First-principles data

formula; space group; case; method; remark; result; experiment
PtS2; -; sheet; r2SCAN+D3(BJ)+SOC; -; calculated Eg 2.0 eV; -
In2Al2PNSb2; P3m1; 1 + 1 superlattice; MACE-MPA-0 (machine-learned potential); -; bulk elastic modulus 60 GPa; -
BiSbSeTe2; -; 2D slab, bilayer, 180° twist, Te on top of Sb; HSE06; doubtful; ionization potential 5.0 eV; -
Sn2Ge2S3Se4Te; P3m1; 2 + 2 superlattice; r2SCAN+D3(BJ); -; heat of formation -0.3 eV per atom; -
tetragonal Ti-Fe-Ni-Sn compound Ti2FeNiSn2; P-4m2, No. 115; (1+1) SL; r2SCAN; -; net magnetization 0.3 μB per atom; -
orthorhombic indium gallium nitride (InGaN2); Pmc21, No. 26; -; PBEsol; -; calculated Eg 0.5 eV; In0.5Ga0.5N (alloy, wurtzite, P63mc): band gap 1.75 eV (film, 295 K, optical absorption)
orthorhombic Si6GeCSn4; Pmn21, No. 31; (2+2) SL; PET-OMAD-S (machine-learned potential); -; volume 22 Å3/atom; -
monoclinic In2Al2P2BiSb; Pm, No. 6; (3+3) SL; PBE; -; volume 29 Å3/atom; -
trigonal cadmium nickel oxide (CdNiO2); P3m1, No. 156; -; rSCAN; -; "mean density of states in a window of roughly ±0.4 eV centred on EF 0.340 states/eV per atom; spin polarization near EF -91.47 %; maximum local spin moment 1.614 Bohr magnetons"; -
monoclinic Y2Ca2RbCsTe6; C2/m, No. 12; (2+2) SL; revTPSS; doubtful: it includes the strain energy of another functional's geometry; heat of formation -1.4 eV per atom; -
C; -; 2D slab, parallel-stacked bilayer, C on top of C; rev-vdW-DF2; doubtful; workfunction 4.4 eV; -
PbSnSSe; R3m; -; mBJ; -; calculated Eg 0.6 eV; -